Computed values

DFT-PBE run on (100)-oriented TiMoCu₂ surface [Pmn2₁], 6.6 Å film finished: work function = 4.50 eV
DFT-PBEsol run on Zn2SnGeO6 [R3], neutral Ge vacancy, 40-atom cell finished: net spin magnetic moment per cell = 4 Bohr magnetons, maximum site-projected spin moment = 0.304 Bohr magnetons
PW91+SOC run on face-centered tetragonal In finished: calculated Eg = 0.00 eV [experimental value: band gap = 0 eV (a metal, no gap)]
DFT-PBEsol run on Mg2Zn [C2/m], (001) surface, 7.1 Å film finished: avg. NN distance rNN = 2.752 Å, slab thickness d between the centres of the outermost atoms = 5.636 Å, shortest interatomic contact = 2.588 Å
PET-MAD-S 1.6 (machine-learned potential) run on (010)-oriented orthorhombic MoGe₂ surface, 3.5 Å film finished: surface energy per unit area = 1.74 J/m2
RPBE run on MgCdO2 [P-4m2] finished: highest Γ-point phonon frequency of the simulation cell = 486.7 cm^-1, mixing enthalpy with respect to F-43m CdO and F-43m MgO = -14.48 meV/atom
DFT (LDA) run on Nb₂CN [R-3m] finished: unit-cell edge length a = 3.113 Å, lattice constant c = 15.25 Å
DFT-PBEsol run on Mg3CdO4 [C2/m], (010) surface, 4.6 Å film finished: electron affinity χ = 3.91 eV
PET-OMat-S (machine-learned potential) run on VN [P6₃mc] finished: formation energy per atom = -0.85 eV atom⁻¹ [experimental value: VN (Fm-3m): formation enthalpy = -217 kJ/mol (298 K)]
r2SCAN+D3(BJ) run on (110)-oriented cubic BAs surface, 15.2 Å film finished: electron affinity χ = 4.75 eV
HSE06@PBE run on tungstenite (WS₂) [P6₃/mmc], nanosheet, 5 layers finished: calculated Eg = 1.59 eV [experimental value: WS2 (2H, P63/mmc): optical gap = 1.99 eV (monolayer, film, photoluminescence)]
DFT (LDA) run on Al3As2Sb [P3m1], (11-20) surface, 8.3 Å film finished: ionization energy = 5.16 eV
DFT-PBEsol run on WMoB2 [I-4m2], (100) surface, 4.7 Å film finished: DOS within ~0.2 eV of EF = 0.641 states/eV per atom
DFT-r2SCAN run on GeAsSe, sheet finished: ionization energy = 5.93 eV
DFT-PBEsol run on Al₂InGaN₄ [Cm] finished: average electron effective mass = 0.19 m_e
HSE06@PBE run on HfZrO4 [I41/a], (110) surface, 7.1 Å film finished: ionization energy = 7.01 eV
DFT-PBEsol run on (110)-oriented Cu surface [Fm-3m], 3.8 Å film finished: surface energy per unit area = 1.88 J/m2 [experimental value: Cu (Fm-3m): mean surface energy = 1.72 J/m² (polycrystal)]
DFT-PBE run on HfNbC₂, (11-20)-oriented slab, about 8 Å thick ({110} on the underlying cubic axes), with V for the outermost Nb finished: avg. NN distance rNN = 2.128 Å, thickness t measured between outermost atomic centres = 6.332 Å, dNN between a substituted site and the rest of the film = 1.990 Å
PBE+D3(BJ) run on In₂CTe [R3m], neutral In vacancy (3-fold site), under -1% of biaxial strain in the (0001) plane (on the ordered crystal's own axes), 28-atom cell finished: net spin magnetic moment per cell = 2.927 Bohr magnetons, maximum site-projected spin moment = 0.385 Bohr magnetons
HSEsol run on LiCuO₂ [C2/m] finished: calculated Eg = 2.22 eV
SevenNet-0 (machine-learned potential) run on MgSnN₂ [P-6m2] finished: formation energy per atom = -0.26 eV atom⁻¹
DFT-PBE run on (11-20)-oriented TiNbCN surface [R3m], 7.7 Å film finished: DOS within ~0.2 eV of EF = 0.478 states/eV per atom
PBE+D3(BJ) run on ScSbTe3 [P2/m], sheet, 3 layers (remark: doubtful: the gap is so narrow that the bands may be inverted) finished: average electron effective mass = 0.27 m_e
DFT-PBE run on cubic SrTiO₃ finished: K0 = 169 GPa [experimental value: bulk modulus = 179 GPa]
DFT-PBEsol run on (11-20)-oriented LaHg₂ surface [P6/mmm], 12.5 Å film finished: avg. NN distance rNN = 3.044 Å, slab thickness d between the centres of the outermost atoms = 10.43 Å, shortest interatomic contact = 2.849 Å
MACE-MPA-0 (machine-learned potential) run on Ti₃Ta₃Al₂C₄ [P3m1] finished: K0 = 208 GPa
DFT (LDA) run on Ta₂Si [I4/mcm], Ni substitutional on Si, 1 in 8 finished: DOS within ~0.4 eV of EF = 0.589 states/eV per atom
DFT-PBEsol run on beta-Ag2Te [P21/c], neutral Ag vacancy (10-fold site), 24-atom cell (remark: doubtful) finished: DOS within ~0.4 eV of EF = 0.205 states/eV per atom
DFT-PBE run on (010)-oriented Hf₅NbC₆ surface [C2/m], 14.7 Å film finished: DOS within ~0.2 eV of EF = 0.291 states/eV per atom
r2SCAN+D3(BJ) run on W₂MoS₃Se₃ [Cm] finished: unit-cell edge length a = 12.92 Å, unit-cell edge length b = 3.239 Å, lattice constant c = 9.842 Å, calculated density = 7.606 g/cm3, avg. NN distance rNN = 2.440 Å, conventional unit-cell parameter β = 122.3 °
DFT-PBEsol run on C7Si [P3m1] finished: unit-cell edge length a = 2.654 Å, lattice constant c = 8.871 Å, calculated density = 3.443 g/cm3, avg. NN distance rNN = 1.572 Å, shortest interatomic contact = 1.517 Å
DFT-PBEsol run on (10-10)-oriented TiCrSb₂ surface [P-3m1], 10.5 Å film finished: surface energy per unit area = 1.26 J/m2